DFT results

DFT (r2SCAN) run on Mg10Zn3Ga3 (space group P-62m) finished: mean atomic volume = 19.6 Å³ per atom
DFT (r2SCAN) run on Hf20Ag3AuSn12 (space group P-31m) finished: mean atomic volume = 21.0 Å³ per atom
DFT (r2SCAN) run on Sr8PtSi2O14 (space group C2) finished: mean atomic volume = 14.6 Å³ per atom
DFT (r2SCAN) run on Rb2InGe4As7 (space group Cm) finished: mean atomic volume = 28.7 Å³ per atom
DFT (r2SCAN) run on Mn2Pd3 (space group Cmmm) finished: mean atomic volume = 14.8 Å³ per atom
DFT (LDA) run on La5Pb3 (space group P6_3/mcm) finished: mean atomic volume = 32.6 Å³ per atom
DFT (r2SCAN) run on Nb8W (space group I4/mmm) finished: mean atomic volume = 17.8 Å³ per atom
r2SCAN+U run on La3LuCu28O48 (space group Fm-3) finished: mean atomic volume = 9.7 Å³ per atom
DFT (r2SCAN) run on CaCd2As2 (space group P-3m1) finished: mean atomic volume = 24.2 Å³ per atom [measured: volume 23.99 Å³/atom (diffraction)]
r2SCAN+U run on In7GeV8O28 (space group P1) finished: mean atomic volume = 13.2 Å³ per atom
r2SCAN+rVV10 run on Li2Mn3I8 (space group R-3m) finished: mean atomic volume = 31.5 Å³ per atom
r2SCAN+rVV10 run on Hf3Ge (space group P4_2/n) finished: mean atomic volume = 20.0 Å³ per atom